DFT results

Calculations on ordered CaW₀.₅Mo₀.₅O₄ (space group C2) (-2.4% axial strain in the [010] direction) with DFT (PBE) yield a volume per atom of 14 Å³/atom.

Calculations on AlIn₂N₂P (space group Pm) with DFT (PBEsol) yield a volume per atom of 16 Å³/atom.

Calculations on Ti4CN3 (space group Cmmm) (-1% biaxial strain in the (100) plane) with GFN1-xTB (tight binding) yield a volume per atom of 9 Å³/atom.

With HSE06@PBE, we obtain for ordered GaAs₀.₂₅P₀.₇₅ (space group P4̄3m) (+2.4% axial strain in the [110] direction) a theoretical min. direct gap of 1.737 eV.

When ZnS (F-43m) is measured, the bulk modulus is 78 GPa (cubic, polycrystal, 293 K). Calculations on zinc blende ZnS with Stillinger-Weber (force field) yield a compression modulus of 79 GPa.

Calculations on ordered Ge₀.₃₇₅Si₀.₆₂₅ (space group Amm2) (+2% equibiaxial strain in (100)) with WC yield an E_strain of 9.636 meV per atom and an average in-plane normal stress (+ tensile, − compressive) of 3.598 GPa.

With rev-vdW-DF2, we obtain for NbSeTe (space group P6₃mc) a formation enthalpy of -0.6 eV atom⁻¹.

Calculations on VFeSr₂O₆ (space group P4/mmm) with DFT (PBE) (remark: doubtful: it includes the strain energy of another functional's geometry) yield a formation enthalpy of -2.4 eV atom⁻¹.

With DFT (PBE), we obtain for an isolated sheet of InSe a theoretical min. direct gap of 1.840 eV.

Calculations on VBO₃ (space group R3̄c) (using the AlBO₃ cell parameters) with MACE-MPA-0 (machine-learned potential) yield an elastic modulus C44 of 92.69 GPa, a Poisson's ratio (Hill) of 0.378, a polycrystalline P-wave velocity of 10.23 km/s, a S-wave velocity of the polycrystalline material of 4.538 km/s and a ΘD (elastic) of 754.6 K.

Calculations on Zn₂Co₃ (space group R3̄m) (moments aligned ferromagnetically) with DFT (PBE) yield a lattice parameter a of 2.578 Å, a lattice parameter c of 31.26 Å, a crystal density of 8.517 g cm⁻³ and an average nearest-neighbor distance of 2.511 Å.

Calculations on Hf3TiAl2C2 (space group P-3m1) (P-3m1 order with 0% unlike pairs) with PET-MAD-S 1.6 (machine-learned potential) yield an energy relative to the ordered P3m1 structure of -0.355 meV per atom.

Calculations on CuIr₃WTa (space group R3m) with MACE-MPA-0 (machine-learned potential) (remark: without LO-TO splitting) yield a highest optical phonon frequency at Γ of 348 cm-1.

Calculations on CoO (space group Cmc2₁) with DFT (PBE) yield a theoretical electronic band gap of 0.0 eV.

With DFT (PBEsol), we obtain for In2GaAl2Sb5 (space group R3m) a volume per atom of 31 Å³/atom.

Calculations on ZrSnSe₄ (space group P3̄m1) (using the SnGeSe₄ cell parameters) with PBE+D3(BJ) yield an average nearest-neighbor distance of 2.691 Å and a mean bond length between the Zr site and its 6 nearest neighbours of 2.683 Å.

With PBE+D3(BJ), we obtain for NbBiSi₂ (space group P6₃mc) an electronic density of states near the Fermi level (within about 0.2 eV) of 0.562 states/eV per atom.

Experimentally, Cu (Fm-3m) has a volume of 11.81 Å³/atom (diffraction). With PET-OMAD-S (machine-learned potential), we obtain for Cu a volume per atom of 11 Å³/atom.

Calculations on ordered Hf₀.₅Ti₀.₅WSi₂ (space group Pm) ((001)-plane biaxial strain: +1%, cell clamped out of plane) with DFT (PBE) yield an electronic density of states near the Fermi level (within about 0.2 eV) of 0.331 states/eV per atom.

With DFT (PBE), we obtain for ordered Na₀.₅Li₀.₅Ta₀.₅Nb₀.₅O₃ (space group R3) (-1.5% equibiaxial strain in (112̄0)) a lattice parameter c of 13.74 Å, a crystal density of 5.773 g cm⁻³, an average nearest-neighbor distance of 1.972 Å, a shortest Li–neighbor distance in the first coordination shell of 2.178 Å, a maximum distance from Li to its first-shell neighbors of 2.340 Å and a (112̄0) out-of-plane strain of 0.901 %.

Calculations on NiMnAs₂ (space group P3̄m1) (-1.2% equibiaxial strain in (0001)) with DFT (PBE) (remark: not the ground state) yield a (0001) out-of-plane strain of 1.220 %.

With PET-OMAD-S (machine-learned potential), we obtain for PbMgO₂ (space group P4/nmm) (-1.6% axial strain in the [001] direction) a volume per atom of 18 Å³/atom.

With PBE+D2, we obtain for Al₂Ga₃YN₆ (space group Cm) a hole conductivity effective mass (directional harmonic mean) of 1.191 m₀.

With DFT (PBEsol), we obtain for ZrTiSi2 (space group P21/m) (+1% biaxial strain in the (100) plane) a maximum distance from Zr to its first-shell neighbors of 2.838 Å and a (100) out-of-plane strain of -0.510 %.